We ran SevenNet-l3i5 (machine-learned potential) on cubic perovskite GeTiO<sub>3</sub> and found that its lowest zone-center optical phonon frequency (negative if imaginary) is -282.7 cm⁻¹.
When NiHgF<sub>3</sub> [Pm-3m] (spin-restricted) is calculated with PBEsol, the volume per atom is 12.4 Å³ per atom.
When CdZnTe<sub>2</sub> [P3m1] is calculated with PBE+D3(BJ), the m<sub>h</sub>* (harmonic average over directions) is 0.224 m₀.
When TiW<sub>3</sub>C<sub>2</sub>N<sub>2</sub> [P3m1] is calculated with PET-OMAD-S (machine-learned potential), the volume per atom is 10.1 Å³ per atom.
We ran LDA on a 2D sheet of NaBiCl<sub>4</sub> (+1% in-plane biaxial strain) and found that its CBM depth below vacuum is 5.05 eV.
We ran PBEsol on Mn<sub>3</sub>Ni<sub>3</sub>AsP<sub>2</sub> [P-6] and found that its enthalpy of formation is -0.52 eV atom⁻¹.
In experiments on unstrained GeS (orthorhombic, Pnma), the band gap is 1.65 eV (direct). When α-GeS (uniaxial strain ε = -1% along [001]) is calculated with HSE06@PBE (remark: doubtful: the k-points may have missed a band edge, or a crossing of bands), the calculated E<sub>g</sub> is 1.57 eV.
We ran PBEsol on HfZrO<sub>4</sub> [I4<sub>1</sub>/a] (uniaxial strain ε = -1.2% along [001]) (remark: doubtful) and found that its m<sub>h</sub>* (harmonic average over directions) is 1.666 m₀.
We ran PW91 on Cr3Si-type Nb<sub>3</sub>Si and found that its bulk elastic modulus is 183 GPa.
We ran PBEsol on Zr<sub>4</sub>CN<sub>3</sub> [R-3m] (-0.75% biaxial strain parallel to (10-10)) and found that its density of electronic states g(E) within roughly 0.2 eV on either side of the Fermi level is 0.295 states/eV per atom, its strain-induced change in total energy is 2.211 meV per atom and its average in-plane stress (tensile positive) is -3.926 GPa.
We ran PET-MAD-S 1.6 (machine-learned potential) on TaTe<sub>4</sub> [P4/mcc] (-1.2% biaxial strain parallel to (001)) and found that its lowest zone-center optical phonon frequency (negative if imaginary) is 56.72 cm⁻¹.
We ran PBE on YGaSc<sub>2</sub>Al<sub>2</sub>N<sub>6</sub> [C2] (at 6 gigapascals) and found that its volume per atom is 10.6 Å³ per atom.
When W2MoO9 [Cmmm] (+1.5% uniaxial strain along [001]) is calculated with PBEsol (remark: doubtful: the gap is so narrow that the bands may be inverted), the electron effective mass is 0.22 m₀.
As measured, MgS (Fm-3m) has a highest zone-centre phonon of 240 cm⁻¹ (infrared spectroscopy). When MgS [F-43m] is calculated with MACE-MPA-0+D3(BJ) (machine-learned potential) (remark: without LO-TO splitting), the maximum zone-center phonon frequency (no LO-TO splitting) is 323 cm⁻¹.
We ran PBE on Cu<sub>2</sub>InGaO<sub>4</sub> [P-3m1] and found that its lowest zone-center optical phonon frequency (negative if imaginary) is 47.37 cm⁻¹.
We ran r2SCAN on a 2D sheet of GaI<sub>3</sub> (in the InI<sub>3</sub> lattice) and found that its CBM depth below vacuum is 4.80 eV.